{"formula": "HfTi₅C₅", "sg": "C2/m, no. 12", "xc": "r²SCAN", "volume [Å³ per atom]": 11.6}
{"formula": "TiCoPt₂", "sg": "P4/mmm, no. 123", "xc": "r²SCAN", "elongation of the equilibrium shape": 1, "flatness of the equilibrium shape": 1.02, "mean surface energy of the equilibrium shape [J/m²]": 2.28, "formation energy of a 5 nm particle [eV per atom]": -0.505, "sphericity of the equilibrium shape": 0.93}
{"formula": "BaInP", "sg": "Pnma", "xc": "r2SCAN+rVV10", "magnetic moment [μB per atom]": 0.00}
{"formula": "MnPd3Cu4", "sg": "Im-3m", "case": "(321) surface", "xc": "r²SCAN", "surface energy [J/m²]": 1.68}
{"formula": "InAlN₂", "sg": "Pmc2₁, no. 26", "case": "Cu replacing In", "xc": "r2SCAN, against HSE06's band edges", "defect's donor level, below the conduction-band bottom [eV]": 2.00, "defect's acceptor level, above the valence-band top [eV]": 1.45, "defect's deepest level, from the nearer band edge [eV]": 1.05}
{"formula": "SrScF₅", "sg": "C2/c, no. 15", "xc": "HSE06", "calculated band gap [eV]": 8.35}
{"formula": "CdInSbTe", "sg": "R3m, no. 160", "xc": "the study of doping limits (r2SCAN+rVV10, against HSE06's band edges)", "p-type doping limit above the valence-band top [eV]": 0.08, "n-type doping limit below the conduction-band bottom [eV]": -0.14, "lower doping limit [eV]": -0.14}
{"formula": "CoMnO3", "sg": "R-3", "xc": "r²SCAN", "bulk modulus [GPa]": 204}
{"formula": "Sc₂GeTe₄", "sg": "C2/m, no. 12", "xc": "HSE06", "volume [Å³ per atom]": 29.8}
{"formula": "BaBeSiO₄", "sg": "P6₃, no. 173", "case": "without spin polarization", "xc": "r²SCAN", "formation energy [eV per atom]": -3.19}
{"formula": "CuPS₃", "sg": "P4₂/mnm, no. 136", "xc": "r2SCAN+rVV10", "volume [Å³ per atom]": 20.4}
{"formula": "Y3Mg", "sg": "P63/mmc", "xc": "r²SCAN", "bulk modulus [GPa]": 39}
{"formula": "Pd₁₃Si₂", "sg": "P1̄, no. 2", "case": "(112̄) facet, slab: large", "xc": "learned potential, on a structure that it relaxed and DFT didn't", "adsorption energy of H by a learned potential, on a structure that it relaxed and DFT didn't [eV]": -0.65, "adsorption energy of O by a learned potential, on a structure that it relaxed and DFT didn't [eV]": 0.58, "adsorption energy of H less that of O by a learned potential, on a structure that it relaxed and DFT didn't [eV]": -1.23}
{"formula": "MgBeSn₂P₄", "sg": "I4̄, no. 82", "case": "(100) facet", "xc": "the study of adsorption in HSE06+D4 (starting from r2SCAN's structures)", "adsorption energy of CO by HSE06+D4 [eV]": -1.00}
{"formula": "NiGe(BO₃)₂", "sg": "R3̄, no. 148", "xc": "r2SCAN+U", "remark": "without LO-TO splitting", "highest zone-center phonon [cm⁻¹]": 1253}
{"formula": "Y₃Au₂", "sg": "P4/mbm, no. 127", "xc": "PBEsol", "volume [Å³ per atom]": 24.4, "lab value": "volume = 25.38 Å³/atom (293 K, diffraction)"}
{"formula": "Ga7AlP8", "sg": "F-43m", "xc": "r²SCAN", "bulk modulus [GPa]": 88}
{"formula": "Hf₂TiO₆", "sg": "P2₁/c, no. 14", "case": "(121̄) facet", "xc": "r²SCAN", "surface energy [J/m²]": 1.44}
{"formula": "Y₂Pd₅Zn₅", "sg": "Pmmm, no. 47", "case": "(111) facet", "xc": "r²SCAN", "surface energy [J/m²]": 1.39}
{"formula": "InAsF₆", "sg": "R3̄, no. 148", "case": "Ge replacing As", "xc": "the study of a defect (r2SCAN, against HSE06's band edges, with one trapped carrier's self-interaction removed)", "defect's formation energy in mid-gap, under the growth that favours it [eV]": -1.60}
{"formula": "Ag₂AlBS₄", "sg": "I4̄, no. 82", "case": "C in an interstitial position", "xc": "the study of a defect (r2SCAN, against HSE06's band edges)", "defect's formation energy in mid-gap, under the growth that favours it [eV]": 3.43, "interstitial's formation energy in mid-gap, from its element [eV]": 3.43}
{"formula": "Hf7TaO16", "sg": "P1", "case": "(010) surface", "xc": "r²SCAN", "surface energy [J/m²]": 1.36}
{"formula": "α-strontium germanate", "xc": "an estimate of Ce³⁺'s light (r2SCAN+U ΔSCF and a learned potential's force constants, scaled to measurement)", "estimated energy of Ce³⁺'s 5d-4f emission [eV]": 3.30}
{"formula": "MgZn₄S₅", "sg": "I4̄, no. 82", "case": "(120) facet", "xc": "r²SCAN", "ionization energy [eV]": 6.40}
{"formula": "thortveitite-type scandium pyrogermanate", "xc": "r²SCAN", "volume [Å³ per atom]": 12.5}
{"formula": "V₄As₃", "sg": "C2/m, no. 12", "xc": "r²SCAN", "formation energy [eV per atom]": -0.64}
{"formula": "Cs₂SiP₂", "sg": "Ibam, no. 72", "xc": "HSE06", "volume [Å³ per atom]": 33.6, "lab value": "volume = 32.66 Å³/atom (diffraction)"}
{"formula": "hcp yttrium", "case": "(202̄3) facet", "xc": "r²SCAN", "surface energy [J/m²]": 1.08}
{"formula": "BiInSeS2", "sg": "Pnma", "xc": "HSE06", "calculated least direct gap [eV]": 2.28, "calculated band gap with spin-orbit coupling [eV]": 1.80, "density [g/cm³]": 5.96, "energy above competing phases [meV/atom]": 15}
{"formula": "Bi₃InSe₆", "sg": "Pm, no. 6", "xc": "the study of doping limits (r2SCAN+rVV10, against HSE06's band edges)", "p-type doping limit above the valence-band top [eV]": -0.01, "n-type doping limit below the conduction-band bottom [eV]": 0.01, "higher doping limit [eV]": 0.01}
{"formula": "KLaMo2O8", "sg": "C2/m", "xc": "r2SCAN+rVV10", "volume [Å³ per atom]": 14.1}
{"formula": "reidite (zirconium silicate)", "xc": "HSE06", "volume [Å³ per atom]": 9.8, "lab value": "volume = 9.81 Å³/atom (diffraction)"}